DFT results

orthorhombic Nb₅Mn in Cmmm, #65 by HSE06 (remark: without LO-TO splitting) → highest phonon wavenumber at q = 0 (without LO–TO splitting) 271 1/cm
monoclinic Sn₂PbSi in C2, #5 by PET-MAD-S 1.6 (machine-learned potential) (remark: without LO-TO splitting) → highest phonon wavenumber at q = 0 (without LO–TO splitting) 412 1/cm
rhombohedral InBNP in R3m, #160, P = 10 GPa by r2SCAN (remark: without LO-TO splitting) → highest phonon wavenumber at q = 0 (without LO–TO splitting) 997 1/cm
orthorhombic Mg₃TaN₃ in Cmcm, #63, +1% isotropic strain within the (100) plane by MACE-MPA-0 (machine-learned potential) (remark: without LO-TO splitting) → highest phonon wavenumber at q = 0 (without LO–TO splitting) 785 1/cm
pyrite-type SiO₂ by MACE-MPA-0 (machine-learned potential) (remark: without LO-TO splitting) → highest phonon wavenumber at q = 0 (without LO–TO splitting) 799 1/cm; vs experiment: SiO2 (P42/mnm): highest zone-centre phonon 966.2 cm⁻¹ (Raman)
orthorhombic Mn₂CoB₂ in Cmmm, #65 by PET-OMat-S (machine-learned potential) (remark: without LO-TO splitting) → highest phonon wavenumber at q = 0 (without LO–TO splitting) 821 1/cm
orthorhombic Ba₄ZnCd in Cmmm, #65, -4.5% biaxial (001) strain at constant perpendicular cell length by PBEsol (remark: without LO-TO splitting) → highest phonon wavenumber at q = 0 (without LO–TO splitting) 116 1/cm
hexagonal NbVP in P6̄2m, #189 by MACE-MPA-0 (machine-learned potential) (remark: without LO-TO splitting) → highest phonon wavenumber at q = 0 (without LO–TO splitting) 472 1/cm